Simulation summary

r2SCAN meta-GGA run on ScBiSe (P4/nmm) finished: volume = 25.7 A^3/atom
PET-MAD-S 1.6 (machine-learned potential) run on Ga4AlP2N2Sb (Imm2) finished: volume = 17.3 A^3/atom
r2SCAN meta-GGA run on InTl3K2Br6 (C2, monoclinic), (001) biaxial strain, ε = +1% finished: volume = 37.0 A^3/atom
r2SCAN+D3(BJ) run on rhombohedral tungsten disulfide finished: volume = 18.0 A^3/atom; vs measured: volume 17.74 Å³/atom (diffraction)
r2SCAN meta-GGA run on MgZnO2 (C2/m), at 5 GPa finished: volume = 9.3 A^3/atom
HSE06 hybrid DFT run on NiCo3GeSi3 (R3, rhombohedral) finished: volume = 10.9 A^3/atom
DFT (PBEsol) run on AgNiZr2 (Fm-3m, cubic) finished: volume = 17.8 A^3/atom
BEEF-vdW run on MgCsSbBr6 (P312, trigonal), pressure: 1.5 GPa finished: volume = 36.9 A^3/atom